Calculated properties

We ran HSEsol on AlOCl in #59 and found that its theoretical direct band gap is 7.56 eV.
Measurements on GeS (Pnma) find a smallest direct gap of 1.59 eV (single crystal, 295 K, photoreflectance). When orthorhombic GeS (structure relaxed with r2SCAN+rVV10) is calculated with an optimally tuned hybrid with spin-orbit coupling, the theoretical direct band gap is 1.72 eV.
Experimentally, SrS (Fm-3m) has a smallest direct gap of 4.83 eV (NaCl structure, 2 K, at X). We ran HISS on rock-salt SrS in #225 (structure relaxed with r2SCAN+rVV10) and found that its theoretical direct band gap is 4.43 eV.
In the lab, MgWO4 (P2/c) shows an optical gap of 4.17 eV (at an unstated temperature, by ultraviolet–visible spectroscopy, on a sample made by solid-state reaction). When huanzalaite (MgWO4) (structure from r2SCAN relaxation) is calculated with PBE0, the theoretical direct band gap is 5.70 eV.